Calculated properties

We ran TPSS on a sheet of MoSeTe [P63mc] (4 layers) (remark: doubtful) and found that its work function is 5.51 eV.
When the WTiSi<sub>2</sub> (100) surface [Imm2, No. 44] (film thickness 7.7 Å) is calculated with DFT-PBEsol, the mean nearest-neighbour distance is 2.513 Å, the z<sub>max</sub> − z<sub>min</sub> of the slab's atomic positions is 6.062 Å and the min. internuclear distance is 2.446 Å.
Measurements on WSSe (P3m1) find an optical gap of 1.89 eV (film, 1 layer, 4 K, reflectance contrast and photoluminescence). We ran PBE0@PBE on 2H-WSSe and found that its calculated widest DOS gap near the Fermi level E<sub>F</sub> is 2.101 eV and its calculated HOMO-LUMO energy gap ΔE<sub>HL</sub> is 2.101 eV.
When the ordered Hf<sub>0.5</sub>Zr<sub>0.5</sub>Se<sub>2</sub> (010) surface [P2<sub>1</sub>/m, No. 11] (film thickness 5.9 Å) is calculated with DFT-PBE, the IP is 5.01 eV.
When the (100) surface of Pb3Si2C [I-4m2] (4.1 Å film) is calculated with DFT (LDA), the mean nearest-neighbour distance is 2.399 Å, the z<sub>max</sub> − z<sub>min</sub> of the slab's atomic positions is 4.618 Å and the min. internuclear distance is 2.137 Å.
We ran SevenNet-l3i5 (machine-learned potential) on HfZrCN [P3m1, No. 156] and found that its modulus of rigidity (Hill average) is 120.3 GPa, its VRH Young's modulus is 308.7 GPa, its elastic constant C<sub>11</sub> is 410.6 GPa, its elastic constant C<sub>12</sub> is 154.7 GPa, its elastic constant C<sub>13</sub> is 134.9 GPa and its elastic constant C<sub>33</sub> is 465.5 GPa.
When the MnSe (001) surface [Fm-3m, No. 225] (film thickness 5.1 Å) is calculated with DFT (LDA), the mean nearest-neighbour distance is 2.487 Å, the z<sub>max</sub> − z<sub>min</sub> of the slab's atomic positions is 3.014 Å and the min. internuclear distance is 2.487 Å.
When Co<sub>2</sub>ZrSi<sub>2</sub> [Fmmm, No. 69] is calculated with DFT-PBEsol, the D<sub>calc</sub> is 6.702 g cm⁻³, the mean nearest-neighbour distance is 2.350 Å and the mean nearest-neighbour (NN) distance of zirconium for a coordination number of 16 is 2.949 Å.
When ordered InCl<sub>0.5</sub>I<sub>0.5</sub> [C2/m, No. 12] is calculated with DFT-PBEsol, the E<sub>form</sub> is -0.69 eV atom⁻¹.
We ran HSE06@PBE on the InAl<sub>2</sub>Sb<sub>3</sub> (11-20) surface [P3m1, No. 156] (film thickness 4.5 Å) and found that its calculated minimum direct band gap is 1.937 eV.
We ran DFT (LDA) on the GaAlO<sub>3</sub> (11-20) surface [R-3, No. 148] (film thickness 4.9 Å) (remark: doubtful: it includes the strain energy of another functional's geometry) and found that its surface energy per unit area is 1.99 J/m².
When SiC<sub>2</sub> [P-3m1, No. 164] is calculated with DFT-PBEsol, the E<sub>form</sub> is 0.39 eV atom⁻¹.